Calculated properties

monoclinic ZrTi2GeO8 (Cm) (+4.5% [100]/[010] shear strain) was studied in LDA, where its strain energy equals 2.546 meV atom⁻¹ and its shear stress σs equals 1.567 GPa.
Within LDA, trigonal LuInN2 (P3m1) (remark: doubtful) is found to have an orientationally averaged electronic relative permittivity εr,∞ of 6.987 and a directionally averaged long-wavelength refractive index of 2.643.
spinel Si3N4 (biaxially strained by +1.2% in the (001) plane) was studied in PBEsol, where its CBM effective mass equals 0.38 mₑ. Measurements on Si3N4 (amorphous) find an electron mass of 0.5 m_e (film, approximate value).
orthorhombic W2Ti2Si3Ge (Pmm2) was studied in revPBE, where its E_form equals -0.2 eV/atom.
rhombohedral WTeO6 (R-3) was studied in PBE, where its computed Eg equals 1.2 eV.
Within rev-vdW-DF2, trigonal PbZnS2 (P3m1) is found to have a unit-cell edge length a of 3.912 Å, a c-axis length of 7.889 Å, a density of 5.346 g/cm^3 and an average nearest-neighbor distance of 2.468 Å.
trigonal SiGe15 (P3m1) (biaxially strained by +2% in the (0001) plane) was studied in WC, where its computed Eg equals 0.0 eV.
Within LDA, trigonal SnSi2Ge3 (P3m1) (-0.5% uniaxial deformation along [0001]) is found to have an average strain perpendicular to the loading direction of 0.095 %.
Within PBE, tetragonal Pb2SnZr3O9 (P4/mmm) (remark: doubtful) is found to have a hole conductivity effective mass (directional harmonic mean) of 0.488 mₑ.
trigonal PtNiSi3 (P3m1) was studied in LDA (remark: doubtful: it includes the strain energy of another functional's geometry), where its E_form equals -0.3 eV/atom.
orthorhombic LaScO3 (biaxially strained by +1% in the (001) plane) was studied in PBEsol, where its cell volume per atom equals 13 Å3/atom. Experimentally, unstrained LaScO3 (Pnma) has a volume of 13.31 Å³/atom (diffraction).
tetragonal TiMn4Al8 (I4/mmm) was studied in PBE, where its unit-cell edge length a equals 8.627 Å, its c-axis length equals 4.877 Å, its density equals 4.424 g/cm^3, its average nearest-neighbor distance equals 2.537 Å, its minimum first-shell distance around Mn equals 2.439 Å and its maximum first-shell Mn–neighbour separation r_max equals 2.584 Å.
tetragonal FeSi2 (P4/mmm) (+1.5% axial strain along [100] at fixed cross-section) was studied in PBEsol, where its mean density of states in a window of roughly ±0.2 eV centred on EF equals 0.400 states/eV per atom and its average Fermi velocity equals 2.240 10⁵ m/s.
MgCrPBr (Pmm2) (+4.5% shear strain between [010] and [001]) was studied in r2SCAN, where its magnetization M equals 1.0 Bohr magnetons per atom.
Within SevenNet-0 (machine-learned potential), orthorhombic Ge2ZrHfO6 (Pmm2) is found to have a cell volume per atom of 14 Å3/atom.
Within LDA, orthorhombic ZnHgSTe (Pmm2) (remark: without LO-TO splitting) is found to have a maximum zone-center phonon frequency (no LO-TO splitting) of 255 cm^-1.
trigonal Cu2InScO4 (P-3m1) (constrained to the Cu2InAlO4 lattice) was studied in r2SCAN+D3(BJ), where its computed minimum direct band gap equals 1.961 eV.
monoclinic TeSe5 (C2) (at 4.5 GPa) was studied in PBE, where its unit-cell edge length a equals 6.907 Å, its lattice parameter b equals 3.966 Å, its c-axis length equals 10.59 Å, its density equals 5.984 g/cm^3, its average nearest-neighbor distance equals 2.498 Å and its minimum first-shell distance around Se equals 2.446 Å.
Within vdW-DF, monoclinic ZnVAsO6 (Cm) is found to have an E_form of -1.7 eV/atom.
Within HSE03, orthorhombic P2O3 (Pccn) is found to have a computed minimum direct band gap of 2.963 eV.
orthorhombic Ni4Sn2As2O13 (Imm2) was studied in r2SCAN, where its highest spin magnetic moment among all atomic sites equals 1.660 μ_B.
monoclinic SnSi3O8 (C2/m) (-1% uniaxial deformation along [010]) was studied in HSE06@PBE, where its computed minimum direct band gap equals 5.154 eV.
RbK2Co2O4 (F222) was studied in PBE+U, where its unit-cell edge length a equals 5.960 Å, its lattice parameter b equals 11.44 Å and its c-axis length equals 17.51 Å.
Within PBEsol, Zn2SSe (P3m1) is found to have a CBM effective mass of 0.13 mₑ.